DFT results

the Ta2CSe (010) surface (Imm2) (thickness t = 6.4 Å) was studied in DFT-LDA, where its density of states within about 0.2 eV of the Fermi energy equals 0.346 states/eV per atom. VOCl (Pmmn) was studied in DFT-LDA, where its density of states within about 0.2 eV of the Fermi energy equals 0.942 states/eV per atom, its spin polarisation in the vicinity of the Fermi level equals 100 % and its largest single-site spin moment (m_max) equals 2.105 μB. Experimentally, VOCl (Pmmn) has an ordered moment of 1.3 μB (for V, 2 K, neutron powder diffraction). Within DFT (PBE), the ordered Hf0.5Zr0.5N (11-20) surface (P-6m2) (thickness t = 9.5 Å) is found to have a density of states within about 0.2 eV of the Fermi energy of 0.508 states/eV per atom. Within PBE+D3(BJ), InBP2 (R3m) is found to have a density of states within about 0.2 eV of the Fermi energy of 0.088 states/eV per atom. W (Pm-3n) was studied in DFT (PBE) (remark: doubtful), where its density of states within about 0.2 eV of the Fermi energy equals 0.294 states/eV per atom. Within DFT (r2SCAN), hcp Pd is found to have a density of states within about 0.2 eV of the Fermi energy of 2.169 states/eV per atom and an average Fermi velocity of 2.413 10⁵ m/s. Within PBE+D3, Ge3Si2C (Imm2) is found to have a density of states within about 0.2 eV of the Fermi energy of 0.070 states/eV per atom. A (110) surface slab of AlCu (around 8 angstroms thick, outermost aluminum swapped out for nickel) was studied in DFT (PBE) (remark: doubtful), where its density of states within about 0.2 eV of the Fermi energy equals 0.550 states/eV per atom. Within DFT-LDA, the Te (100) surface (Cmmm) (thickness t = 9.0 Å) (remark: doubtful) is found to have a density of states within about 0.2 eV of the Fermi energy of 0.675 states/eV per atom. B20 PtAl (P213) was studied in DFT (r2SCAN), where its density of states within about 0.2 eV of the Fermi energy equals 0.197 states/eV per atom. The (111) surface of Ba (Fm-3m) (14.3 Å film) was studied in MS2 (remark: doubtful), where its density of states within about 0.2 eV of the Fermi energy equals 1.972 states/eV per atom. the AuZn (11-20) surface (P6_3/mmc) (thickness t = 8.1 Å) was studied in DFT (PBE), where its density of states within about 0.2 eV of the Fermi energy equals 0.265 states/eV per atom.